[HSE06 with spin-orbit coupling] K3Ta2AsSe11 (space group Cc), geometry optimized at the r²SCAN+rVV10 level: computed electronic band gap = 1.92 eV
[r2SCAN+rVV10] hexagonal InN (remark: without LO-TO splitting): highest optical phonon frequency at Γ = 579 cm-1 [observed: InN (F-43m): highest zone-centre phonon 457 cm⁻¹ (film, Raman scattering)]
[B3LYP] Ba4B11O20F (space group Cmc21): average volume per atom = 12.6 Å3/atom [observed: volume 12.04 Å³/atom (296 K, diffraction)]
[B3LYP] spinel-type K2Cd(CN)4: isotropic modulus of rigidity = 3.80 GPa, polycrystalline Young's modulus E = 10.5 GPa, isotropic Poisson's ratio = 0.382, C11 = 20.9 GPa, C12 = 11.7 GPa, C13 = 11.7 GPa
[PBEsol, Reuss's bound, as under hydrostatic pressure] CoCO3 (space group R-3c): incompressibility = 123 GPa [observed: bulk modulus 125 GPa]
[DFT-HSE06] orthorhombic GeS, geometry optimized at the r²SCAN+rVV10 level (remark: on the structure from r²SCAN+rVV10): ε_inf = 10.2 [observed: electronic permittivity 14.8 (along c)]
[RPBE] ceria (CeO2) (space group Fm-3m): formation energy from the elements = -3.25 eV per atom [observed: formation enthalpy -1090.4 kJ/mol (cubic, 298 K)]
[AM05] Ba4Ru3O10 (space group Cmce) (remark: in its own antiferromagnetic order): net spin moment = 0.00 Bohr magnetons per atom
[DFT-r2SCAN] zinc-blende CuBr: static dielectric constant κ = 7.3 [observed: static permittivity 7.9 (γ, 298 K)]
[revPBE] L21 Rh2MnGe: average volume per atom = 14.2 Å3/atom
[DFT-r2SCAN] cohenite (Fe3C): average volume per atom = 9.7 Å3/atom [observed: volume 9.68 Å³/atom (200 K, diffraction)]
[r2SCAN with its own U and V] columbite-type NiNb2O6, r2SCAN+U relaxed structure: μ_spin(Ni) = 1.77 μB
[revPBE] Zn2P2S6 (space group C2/m) (remark: it relaxed far from the starting structure): formation energy from the elements = -0.38 eV per atom
[r2SCAN0] cubic Ag3PO4, r2SCAN-optimized structure: computed electronic band gap = 2.80 eV
[vdW-DF3-opt2] MnPSe3 (space group R-3) (remark: in its own antiferromagnetic order): net spin moment = 0.00 Bohr magnetons per atom
[PBE+D3] Sb5O7I (space group P21/c): computed min. direct gap = 2.50 eV [observed: optical gap 3.3 eV (2MC, single crystal, 298 K, optical absorption edge)]